compound	space group	case	functional	remark	result	measured
cubic titanium dioxide	#225	-	GGA-PBE	doubtful: it includes the strain energy of another functional's geometry	ΔE (vs. C2/m phase) 303.7 meV atom⁻¹	-
ordered Hf0.5Ti0.5C	#166	-	r²SCAN	-	D(E) averaged from about 0.2 eV below to about 0.2 eV above E_F 0.126 states/eV per atom	-
MgLiBi	F-43m	-	r²SCAN+D3(BJ)	-	D(E) averaged from about 0.2 eV below to about 0.2 eV above E_F 0.190 states/eV per atom; Hill shear modulus 19.54 GPa; VRH-averaged elastic modulus E 50.30 GPa; single-crystal elastic constant C11 53.49 GPa; single-crystal elastic constant C12 32.25 GPa; single-crystal elastic constant C44 29.37 GPa	-
AlScY2O6	#187	-	MS2	-	effective mass of electrons 0.90 m_0	-
face-centered cubic palladium	-	-	DFT-LDA	-	single-crystal elastic constant C44 93.22 GPa; VRH Poisson's ratio 0.381; longitudinal sound speed in the polycrystalline material 4.986 km/s; aggregate shear-wave velocity V_S 2.184 km/s; θ_D from elastic constants 303.9 K	C44 = 72 GPa (cubic, single crystal, 298 K, adiabatic), Poisson's ratio = 0.375, longitudinal speed of sound = 4.68 km/s (polycrystal), transverse speed of sound = 1900 m/s (fcc), Debye temperature = 275 K (fcc, 298 K, calorimetric)
ordered Na2Mo0.5W0.5O4	#216	+2.4% axial strain along [110] at fixed cross-section	GGA-PBEsol	doubtful	effective mass of electrons 7.23 m_0	-
InScTe3	-	2D sheet	MACE-MPA-0 (machine-learned potential)	without LO-TO splitting	highest Γ-point phonon frequency 206 cm^-1	-
SiSSe	#156	-	DFT-LDA	-	bulk modulus 46 GPa	-
ordered CdS0.25Se0.75	#8	ε_[010] = +2%, uniaxial	RPBE	-	volume per atom 30 Å³ per atom	-
NaLiTaNbO6	R3	+1% uniaxial strain along [1-100]	GGA-PBE	-	effective mass of electrons 1.08 m_0	-
MgCa2SrGe2	#31	-	GGA-PBE	-	formation energy per atom -0.5 eV per atom	-
CsH2AsO4	P21/m	-	HSE06@PBE	-	calculated E_g (direct) 5.799 eV	-
nickel indium sulfide thiospinel	-	-	GGA-PBE	-	D(E) averaged from about 0.4 eV below to about 0.4 eV above E_F 0.596 states/eV per atom; electron spin polarization in an energy window around E_F -53.05 %; maximum spin magnetic moment on a single atom 1.134 μB	-
Pt3Ti3Ge2Si	#156	-1% isotropic strain within the (0001) plane	PET-OMat-S (machine-learned potential)	-	strain energy E_s 3.174 meV atom⁻¹; mean in-plane normal stress in the tension-positive convention -2.923 GPa	-
B2 RuZr	#221	-	r²SCAN	without LO-TO splitting	highest Γ-point phonon frequency 189 cm^-1	-
ordered SnSi1.5Ge0.5P4	#6	-	PET-MAD-S 1.6 (machine-learned potential)	-	lowest optical-branch frequency at the BZ center (negative for an imaginary mode) -111.8 cm^-1	-